First-principles data

orthorhombic As₂O₅ (Fdd2, no. 43), (100) biaxial strain, ε∥ = +2.4%, ε⊥ = 0 / HSE06@PBE / calculated band gap: 3.92 eV
cristobalite-type AlPO₄ (I4̄, no. 82) / GW (G₀W₀@PBE) / calculated band gap: 8.73 eV [experimental value: AlPO4 (phase not stated): optical gap = 8.1 eV]
diamond (C), ε_biax = +1% in the (111) plane / HSE06@PBE / calculated band gap: 5.20 eV [experimental value: unstrained C (diamond, Fd-3m): band gap = 5.47 eV]
monoclinic PtNiSi₂ (P2₁, no. 4), ε_biax = +3% in the (001) plane / DFT-PBEsol / calculated band gap: 0.00 eV